Simulation summary

Al8P7As in No. 38 by r2SCAN+D3(BJ) → computed max. energy gap near EF 1.760 eV, computed E_gap (HOMO-LUMO) 1.760 eV
thortveitite (Sc2Si2O7), V(Sc)^×, calculated in a cell of 33 atoms by HSE → computed max. energy gap near EF 4.464 eV, computed E_gap (HOMO-LUMO) 0.794 eV, net magnetic moment of the simulation cell (spin only) 3 Bohr magnetons, largest atomic spin magnetic moment 0.620 Bohr magnetons
chalcostibite CuSbS2 by vdW-DF-cx → computed max. energy gap near EF 0.733 eV, computed E_gap (HOMO-LUMO) 0.733 eV [experiment: band gap = 1.5 eV]
Si8Ge3Sn5 in P1 by HSE → computed max. energy gap near EF 0.655 eV, computed E_gap (HOMO-LUMO) 0.655 eV
LaYO3 in P3m1, neutral O vacancy (3-fold site), 30-atom cell by WC → computed max. energy gap near EF 2.881 eV, computed E_gap (HOMO-LUMO) 0.976 eV
K3Nb2BiO9 in P-3m1, N substituting for O (next to 2 Nb), 1 in 18 by DD-RSH-CAM → computed max. energy gap near EF 1.247 eV, computed E_gap (HOMO-LUMO) 0.000 eV, net magnetic moment of the simulation cell (spin only) 1 Bohr magnetons, largest atomic spin magnetic moment 0.728 Bohr magnetons
Ba2ZnSi2O7 in No. 15, H(O) (site 4 of 4), on 1 of 14 sublattice sites by HSE → computed max. energy gap near EF 3.824 eV, computed E_gap (HOMO-LUMO) 1.602 eV, net magnetic moment of the simulation cell (spin only) 1 Bohr magnetons, largest atomic spin magnetic moment 0.109 Bohr magnetons
BaSc2O4 in No. 141, Lu(Sc), on 1 of 8 sublattice sites by r2SCAN+rVV10 → computed max. energy gap near EF 3.623 eV, computed E_gap (HOMO-LUMO) 3.623 eV
Pb4CdTe5 in No. 12 by HSE → computed max. energy gap near EF 0.812 eV, computed E_gap (HOMO-LUMO) 0.812 eV
SrPdF6 in R-3, neutral H interstitial, 32-atom cell by HSE → computed max. energy gap near EF 2.935 eV, computed E_gap (HOMO-LUMO) 2.935 eV, net magnetic moment of the simulation cell (spin only) 1 Bohr magnetons, largest atomic spin magnetic moment 0.662 Bohr magnetons
Mg2SiO4 in No. 36, Ru(Mg) (4-fold site), on 1 of 12 sublattice sites by GGA-PBEsol (remark: doubtful) → computed max. energy gap near EF 2.184 eV [experiment: undoped Mg2SiO4 (forsterite, Pnma): band gap = 8.8 eV]
Ga7P3As4 in No. 160, V(Ga)^× (site 5 of 7), calculated in a cell of 42 atoms by HSE (remark: doubtful: the moment doesn't fit the electron count, so bands are partly filled on this k-mesh) → computed max. energy gap near EF 0.795 eV, computed E_gap (HOMO-LUMO) 0.000 eV, net magnetic moment of the simulation cell (spin only) 1.505 Bohr magnetons, largest atomic spin magnetic moment 0.370 Bohr magnetons
Mg2Cd2Se3Te in No. 8, V(Se)^× (next to 1 Cd and 3 Mg), calculated in a cell of 32 atoms by GW (G₀W₀@PBE) → computed max. energy gap near EF 2.502 eV, computed E_gap (HOMO-LUMO) 2.502 eV
H2MnAsO5 in No. 15 by HSE (remark: not the ground state) → computed max. energy gap near EF 3.345 eV, computed E_gap (HOMO-LUMO) 3.345 eV, largest atomic spin magnetic moment 3.487 Bohr magnetons
TlGaF6 in No. 148, Ge(Tl), on 1 of 4 sublattice sites by HSE → computed max. energy gap near EF 4.428 eV, computed E_gap (HOMO-LUMO) 0.000 eV
CdAl4P4Se in No. 160 by B3LYP → computed max. energy gap near EF 2.927 eV, computed E_gap (HOMO-LUMO) 2.927 eV
CaAlSiO4F in No. 15, Sb(Si), on 1 of 4 sublattice sites by TPSSh → computed max. energy gap near EF 2.713 eV, computed E_gap (HOMO-LUMO) 1.293 eV, net magnetic moment of the simulation cell (spin only) 1 Bohr magnetons, largest atomic spin magnetic moment 0.340 Bohr magnetons
CdSiP2 in I-42d, N substituting for P, 1 in 16 by HSE → computed max. energy gap near EF 1.797 eV, computed E_gap (HOMO-LUMO) 1.797 eV [experiment: undoped CdSiP2 (I-42d): band gap = 2.2 eV]
InAl3P2Sb2 in No. 35, Al(In)^×, calculated in a cell of 32 atoms by r²SCAN → computed max. energy gap near EF 0.864 eV, computed E_gap (HOMO-LUMO) 0.864 eV
Cd4HgTe5 in No. 119 by r²SCAN → computed max. energy gap near EF 0.768 eV, computed E_gap (HOMO-LUMO) 0.768 eV [experiment: Cd4HgTe5 (alloy, F-43m): band gap = 1.05 eV (300 K, optical transmission)]
B-V2O5 in C2/c, Si substituting for V, 1 in 8 by GW (G₀W₀@r2SCAN) → computed max. energy gap near EF 1.863 eV, computed E_gap (HOMO-LUMO) 1.863 eV [experiment: undoped V2O5 (orthorhombic alpha-V2O5, Pmmn): optical gap = 2.47 eV (powder, UV-Vis absorption)]
La3Si2N3O4 in No. 119, V(La)^× (12-fold site), calculated in a cell of 60 atoms by HSE → computed max. energy gap near EF 1.364 eV, computed E_gap (HOMO-LUMO) 0.000 eV, largest atomic spin magnetic moment 0.354 Bohr magnetons
ilmenite-type MgGeO3 in R-3 by DD-r2SCANH → computed max. energy gap near EF 7.606 eV, computed E_gap (HOMO-LUMO) 7.606 eV [experiment: MgGeO3 (Pbca): optical gap = 5.68 eV (polycrystal, 295 K, diffuse reflectance)]
Ba2OFAt in No. 12, V(Ba)^× (3-fold site), calculated in a cell of 30 atoms by HSE → computed max. energy gap near EF 3.374 eV, computed E_gap (HOMO-LUMO) 0.532 eV, net magnetic moment of the simulation cell (spin only) 2 Bohr magnetons, largest atomic spin magnetic moment 0.740 Bohr magnetons
NaSr4B3N6 in Im-3m, neutral Sr interstitial, 28-atom cell by SCAN+rVV10 → computed max. energy gap near EF 1.413 eV, computed E_gap (HOMO-LUMO) 0.526 eV
BaCoSO in P21/m, Sr substituting for Ba, 1 in 8 by HSE → computed max. energy gap near EF 3.196 eV, computed E_gap (HOMO-LUMO) 3.196 eV, net magnetic moment of the simulation cell (spin only) 0.000 Bohr magnetons, largest atomic spin magnetic moment 2.473 Bohr magnetons [experiment: undoped BaCoSO (Cmcm): band gap = 1.3 eV (single crystal, 295 K, optical conductivity from reflectance)]
Ga5Al3P2As6 in No. 6, Ge(Ga) (site 5 of 5), on 1 of 10 sublattice sites by HSE → computed max. energy gap near EF 0.740 eV, computed E_gap (HOMO-LUMO) 0.000 eV
Sr2SnO4 in No. 138, Mn(Sn), on 1 of 4 sublattice sites by HSE → computed max. energy gap near EF 2.987 eV, computed E_gap (HOMO-LUMO) 2.987 eV, net magnetic moment of the simulation cell (spin only) 3 Bohr magnetons, largest atomic spin magnetic moment 2.763 Bohr magnetons [experiment: undoped Sr2SnO4 (Cmce): optical gap = 4.6 eV (roughly, at an unstated temperature, by optical absorption)]
GaAl2PSb2 in Cm, As substituting for P, 1 in 6 by HISS → computed max. energy gap near EF 1.715 eV, computed E_gap (HOMO-LUMO) 1.715 eV
Sn2Ge2SSe7 in No. 1, Cl(Se) (site 6 of 7), on 1 of 14 sublattice sites by HSE06+D3(BJ) → computed max. energy gap near EF 0.454 eV, computed E_gap (HOMO-LUMO) 0.000 eV
Li7TaO6 in No. 146, Zn(Li) (site 2 of 3), on 1 of 14 sublattice sites by DD-RSH-CAM → computed max. energy gap near EF 4.259 eV, computed E_gap (HOMO-LUMO) 2.721 eV, net magnetic moment of the simulation cell (spin only) 1 Bohr magnetons, largest atomic spin magnetic moment 0.109 Bohr magnetons
ScAgZrSe4 in Imma, Al substituting for Sc, 1 in 4 by r2SCAN+SOC → computed max. energy gap near EF 0.490 eV, computed E_gap (HOMO-LUMO) 0.490 eV